Computed values

Task: estimate the DFT-HSE06 result for the (10-10) surface of NiPo (P63/mmc) (3.6 Å film).
Answer: calculated band gap 0.00 eV

Task: estimate the DFT-HSE06 result for the (10-11) face of MnSn (P6/mmm) (d$_{slab}$ = 4.2 Å).
Answer: calculated band gap 0.00 eV

Task: estimate the HSE12 result for the (100) surface of Pb3Sn2Se2Te3 (C2/m) (19.1 Å film).
Answer: calculated band gap 0.62 eV

Q: What does DFT-HSE06 give for Sr$_2$SbBr (R-3m)?
A: The calculated band gap is 1.65 eV.

Task: estimate the r2SCAN+rVV10 result for Zr$_2$TaS$_5$Te (Cm).
Answer: calculated band gap 0.00 eV

Task: estimate the DFT-HSE06 result for the (010) face of TiPtSi$_2$ (Pmn2$_1$) (d$_{slab}$ = 11.1 Å).
Answer: calculated band gap 0.00 eV

Task: estimate the HSEsol result for the (110) face of FeRh$_5$Ga$_4$ (P4/mmm) (d$_{slab}$ = 4.2 Å).
Answer: calculated band gap 0.00 eV

Q: What does DFT-HSE06 give for the (110) face of MgZr$_3$Co$_2$ (P4/mmm) (d$_{slab}$ = 8.6 Å)?
A: The calculated band gap is 0.00 eV.

Q: What does DFT-HSE06 give for TiRuPtSn (Imm2)?
A: The calculated band gap is 0.00 eV.

Q: What does HISS give for Co$_2$Ge$_3$O$_8$ (C2/m)?
A: The calculated band gap is 4.91 eV.

Q: What does DFT-HSE06 give for MgCdZn$_2$S$_4$ (I-42m)?
A: The calculated band gap is 3.19 eV.

Q: What does MVS give for Zr$_4$CoPt (P4/mcc)?
A: The calculated band gap is 0.00 eV.

Q: What does r2SCAN+D3(BJ)-ATM give for the (010) face of Y$_3$Zn$_2$Al$_3$ (Cmcm) (d$_{slab}$ = 10.5 Å)?
A: The calculated band gap is 0.00 eV.

Task: estimate the sX-LDA result for CdZn$_4$Te$_5$ (Cm).
Answer: calculated band gap 1.71 eV

Q: What does DFT-HSE06 give for the (110) surface of TiTa2Ru4Al (P4/mmm) (4.4 Å film)?
A: The calculated band gap is 0.00 eV.

When AgCd2GaSe4 (phase not stated) is measured, the band gap is 1.7 eV (293 K, approximate value).
Task: estimate the HLE16 result for AgCd2GaSe4 (I-42m).
Answer: calculated band gap 1.62 eV

Task: estimate the HSE03 result for the (001) face of SrTeO$_4$ (C2/c) (d$_{slab}$ = 8.2 Å).
Answer: calculated band gap 2.61 eV

Task: estimate the DFT-HSE06 result for CePdCd (P-62m).
Answer: calculated band gap 0.00 eV

In the lab, Bi2OS2 (P4/nmm) shows an optical gap of 0.99 eV (from a Tauc plot that assumes a direct transition, at an unstated temperature, by diffuse reflectance, on a powder).
Q: What does HSE06+D3 give for a 2D form of Bi$_2$OS$_2$ (C2/m) (1-layer-thick film)?
A: The calculated band gap is 2.79 eV.

Task: estimate the DFT-HSE06 result for Ca$_2$AgCu$_4$As$_3$ (P-4m2).
Answer: calculated band gap 0.00 eV

Q: What does DFT-r2SCAN give for a (100) film of SrAg2GaS4 (about 10 Å thick (on the ordered crystal's own axes))?
A: The calculated band gap is 0.00 eV.

Q: What does optB88-vdW give for the (11-20) face of ZnMoN$_2$ (P6$_3$mc) (d$_{slab}$ = 5.8 Å)?
A: The calculated band gap is 0.00 eV.

Q: What does DFT-HSE06 give for the (11-20) face of BiGaO$_3$ (R-3) (d$_{slab}$ = 5.2 Å)?
A: The calculated band gap is 4.66 eV.

Task: estimate the DFT-HSE06 result for the (11-20) face of Ge$_5$SSe$_3$Te (R3m) (d$_{slab}$ = 7.9 Å).
Answer: calculated band gap 1.31 eV

Q: What does DFT-HSE06 give for Zr$_2$Ni$_4$GaSb (C2/m)?
A: The calculated band gap is 0.00 eV.

Task: estimate the DFT-HSE06 result for the (100) face of InGa$_2$Al$_2$P$_5$ (I-4m2) (d$_{slab}$ = 5.9 Å).
Answer: calculated band gap 0.81 eV

Q: What does DFT-PBEsol give for the (110) surface of NiSn6Bi (C2/m) (10.3 Å film)?
A: The calculated band gap is 0.00 eV.

Q: What does DFT-HSE06 give for the (110) face of TiPdZnAl (F-43m) (d$_{slab}$ = 6.5 Å)?
A: The calculated band gap is 0.00 eV.

Task: estimate the HISS+SOC result for a (100) slab of TaV$_5$C$_4$ (~12 Å thick, indexed on the ordered crystal's axes, outermost V replaced by W).
Answer: calculated band gap 0.00 eV

Task: estimate the DFT (LDA) result for a (100) film of MgSnP (about 9 Å thick (on the ordered crystal's own axes)).
Answer: calculated band gap 0.00 eV

Task: estimate the WC result for Sr$_3$Cu$_2$Ge$_3$ (Cmcm).
Answer: calculated band gap 0.00 eV

Experimentally, Mn2AlB2 (Cmmm) has a band gap of 0 eV (metallic, no gap).
Q: What does MVS give for Mn$_2$AlB$_2$ MAB phase (Cmmm)?
A: The calculated band gap is 0.00 eV.